| Crystal | Symmetry | Case | expt. | Functional | Result |
|---|---|---|---|---|---|
| Bi2ZnHf6 | P-62m, #189 | - | - | r2SCAN+rVV10 | ΔHf -0.3 eV per atom |
| AuLaO2 | Pnnm, #58 | (010) plane strained biaxially by +0.5% | - | HSE06 | calculated VBM–CBM gap 3.4 eV |
| TiTa | P4/nmm, #129 | - | - | SCAN | N(E) within ~0.2 eV of EF 1.669 states/eV per atom; mean Fermi velocity ⟨vF⟩ 3.468 10⁵ m/s |
| FeOsCaP2 | I-4m2, #119 | - | - | LDA | cell volume per atom 15 Å³ per atom |
| Pb5HgS6 | C2/m | +1.6% biaxial strain in the (001) plane, other dimensions held | - | PBEsol | calculated VBM–CBM gap 0.4 eV |
| TlAgCdS2 | P2/c | - | - | r2SCAN | cell volume per atom 26 Å³ per atom |
| NiRb3O2 | P4_2/mnm, #136 | uniaxial ε_[110] = +2.25%, ε⊥ = 0 | - | r2SCAN | magnetization M 0.2 μB/atom |
| Ca3Mg2Cu2P4 | P-3m1 | - | - | PBE0 | calculated VBM–CBM gap 1.6 eV |
| Nb2V2S5Se3 | Pm, #6 | - | - | r2SCAN+D3(BJ) | magnetization M 0.3 μB/atom |
| ZnRu4Ni2Hf | Amm2, #38 | - | - | r2SCAN+rVV10 | N(E) within ~0.2 eV of EF 0.868 states/eV per atom |
| RaLi2GeSe4 | I-42m, #121 | -2.4% strain applied along the [100] axis | - | PBEsol | hole effective mass (harmonic mean over directions) 0.781 m₀; strain energy 2.088 meV/atom; uniaxial stress (tension positive) -1.065 GPa |
| Mg4SiGeO8 | F-43m, #216 | (001) plane strained biaxially by +0.75% | - | HSE06 | calculated VBM–CBM gap 5.9 eV |
| LuMg4La3 | P4/mmm, #123 | - | - | PBEsol | ΔHf -0.1 eV per atom |
| AlNi6Ti5 | Immm, #71 | at the lattice parameters of Ti5Ru6Al | - | r2SCAN | average nearest-neighbor distance ⟨dNN⟩ 2.544 Å; avg. 1NN shell distance (Ni site) 2.772 Å |
| InAg2SbSe4 | Fmm2, #42 | - | - | PBEsol | cell volume per atom 27 Å³ per atom |
| SiSe2 | Ibam, #72 | -1.5% strain applied along the [100] axis | unstrained SiSe2 (Ibam): volume 28.25 Å³/atom (diffraction) | SevenNet-l3i5+D3(BJ) (machine-learned potential) | cell volume per atom 26 Å³ per atom |